Crystal, Space group, Case, Functional, Remark, Result, lab value
Co7AlO12, R-3, "(0001) slab, spin-paired calculation", DFT-r2SCAN, -, surface energy 2.15 J/m², -
Sc2O3, R-3c, -, DFT-r2SCAN, -, mean surface energy of the equilibrium shape 1.48 J/m²; share of the equilibrium shape on its main form of face 56 %; flatness of the equilibrium shape 1; elongation of the equilibrium shape 1.04; sphericity of the equilibrium shape 0.93; formation energy of a 5 nm particle -3.681 eV per atom, -
Ti2Te3, R-3, -, r2SCAN+rVV10, the magnetic order is undecided, net moment 0.17 μB per atom, -
yttrium monoaluminate (YAlO3), Pnma, -, DFT-r2SCAN, -, electronic permittivity by r2SCAN 3.84, "electronic permittivity = 3.7 (orthorhombic distorted perovskite (Pbnm), single crystal, along c, 300 K, spectroscopic ellipsometry)"
Hf3Sn2O8, P2_1/c, -, DFT-r2SCAN, -, shear modulus 53 GPa; Young's modulus 128 GPa, -
Cs12Pd5C10, R-3, -, DFT-r2SCAN, -, shear modulus 11 GPa; Young's modulus 30 GPa, -
NbFe10Co16Ni8Ga13, Pmm2, -, DFT-r2SCAN, the magnetic order is undecided, largest atomic moment 3.12 μB; magnetisation 1.16 T; size of the spin polarisation at Fermi level 7 %; lead of parallel spins over the best other order 0.0 meV per magnetic atom, -
NaAgBeSiS4, C222_1, (110) slab, DFT-r2SCAN, -, surface energy 0.21 J/m², -